AuCl (No. 67) by rVV10 (remark: without LO-TO splitting) => top zone-centre optical mode 297 cm⁻¹
Sc$_6$GaN$_7$ (No. 148) by PET-OMat-S (machine-learned potential) => Voigt–Reuss–Hill shear modulus 130.2 GPa, E$_{VRH}$ 318.9 GPa, C$_{11}$ 379.6 GPa, C$_{12}$ 106.1 GPa, C$_{13}$ 91.89 GPa, C$_{33}$ 396.5 GPa
Hg$_2$Cd$_3$S$_2$Te$_3$ (No. 44) by BEEF-vdW => cell volume per atom 33.2 Å^3/atom
RbFeSe$_2$ (No. 15), +0.8% biaxial strain parallel to (010) by DFT (PBEsol) => cell volume per atom 28.0 Å^3/atom
KNaZnTe$_2$ (No. 119) by r2SCAN meta-GGA => orientationally averaged electronic relative permittivity ε$_r$,∞ 5.628, mean long-wavelength refractive index 2.372
Y$_2$CBr$_2$ (No. 166) by HSE06+D3 (remark: without LO-TO splitting) => top zone-centre optical mode 523 cm⁻¹
CaThI$_6$ (No. 12) by r²SCAN+D3(BJ) => harmonic mean of the directional hole effective masses 1.273 mₑ
Pd$_5$Au$_2$Cu (No. 139) by DFT (PBEsol) (remark: without LO-TO splitting) => top zone-centre optical mode 231 cm⁻¹
Zn$_2$GaPN$_4$ (No. 82) by optPBE-vdW => cell volume per atom 11.0 Å^3/atom
CaZnOS (P63mc) by r2SCAN meta-GGA => wavenumber of the lowest-lying optical phonon at the Brillouin zone centre (negative if imaginary) 70.52 cm⁻¹, orientationally averaged electronic relative permittivity ε$_r$,∞ 4.438, mean long-wavelength refractive index 2.107, birefringence Δn (n$_e$ − n$_o$) -0.145
Mg$_4$Hg$_2$Te$_3$S$_3$ (No. 1) by HSE06 hybrid DFT => enthalpy of formation -0.91 eV/atom
Rb$_4$BeP$_2$ (No. 166) by PET-OMat-S (machine-learned potential) => incompressibility 15 GPa
1T-MnSe2 (P-3m1), +2.25% biaxial strain in the (0001) plane by optB86b-vdW => cell volume per atom 20.2 Å^3/atom; vs expt.: unstrained MnSe2 (Pa-3): volume 22.02 Å³/atom (diffraction)
ScZr$_3$ (No. 123), constrained to the YZr$_3$ lattice by AM05 => average DOS within approximately ±0.2 eV of the Fermi level 1.549 states/eV per atom, mean magnitude of the group velocity on the Fermi surface 2.239 10⁵ m/s
MgGeP$_2$ (No. 122) by PBEsol on HSE06 bands + spin-orbit coupling => directionally averaged electron mobility at 300 K 421.0 cm² V⁻¹ s⁻¹, electron mobility perpendicular to the c axis at 300 K 468.2 cm² V⁻¹ s⁻¹, hole mobility μ$_h$ at 300 K (averaged over directions) 299.9 cm² V⁻¹ s⁻¹, mobility of holes parallel to the basal plane at T = 300 K 240.8 cm² V⁻¹ s⁻¹, c-axis hole mobility at 300 K 418.1 cm² V⁻¹ s⁻¹
TaNbCo$_6$Al$_4$ (No. 139), -2.25% biaxial strain parallel to (001) by r2SCAN meta-GGA => wavenumber of the lowest-lying optical phonon at the Brillouin zone centre (negative if imaginary) 106.2 cm⁻¹
KGaPo$_2$ (No. 140) by HSE06 hybrid DFT => calculated band gap 0.97 eV
SrCaCu$_2$Ga$_2$ (No. 164) by MACE-MPA-0 (machine-learned potential) => C$_{44}$ 24.85 GPa, Hill-averaged Poisson ratio 0.276, v$_L$ (polycrystal) 3.710 km/s, isotropic aggregate V$_S$ 2.063 km/s, θ$_D$ from elastic constants 242.6 K
RbSnAs (No. 156) by DFT (PBEsol) => wavenumber of the lowest-lying optical phonon at the Brillouin zone centre (negative if imaginary) 66.80 cm⁻¹
LaOsSi$_3$ (No. 42) by rMS-RPBEl => average DOS within approximately ±0.4 eV of the Fermi level 0.352 states/eV per atom
CsK2ScP2O8 (P-3m1) by r²SCAN+D3(BJ)-ATM => cell volume per atom 14.6 Å^3/atom; vs expt.: volume 14.72 Å³/atom (293 K, diffraction)
ordered Ba$_{0.5}$Sr$_{0.5}$Te (No. 123) by DD-r²SCANH => calculated direct band gap 2.855 eV
ordered Al$_{0.25}$Ga$_{0.75}$N (No. 8) by DFT (PBEsol) => Voigt–Reuss–Hill shear modulus 110.3 GPa, E$_{VRH}$ 277.8 GPa, max. Γ phonon freq. (computed cell) 693.5 cm⁻¹, AlN–GaN mixing energy (P63mc endmembers as reference) 4.530 meV per atom, Hill-averaged Poisson ratio 0.259, Vickers hardness (empirical model) 16.65 GPa
GaN, +1% biaxial strain parallel to (10-10) by r2SCAN meta-GGA => wavenumber of the lowest-lying optical phonon at the Brillouin zone centre (negative if imaginary) 142.0 cm⁻¹, orientationally averaged electronic relative permittivity ε$_r$,∞ 5.496, mean long-wavelength refractive index 2.344; vs expt.: unstrained GaN (P63mc): electronic permittivity 5.2; unstrained GaN (wurtzite, P63mc): refractive index 2.4 (at 555 nm, 300 K)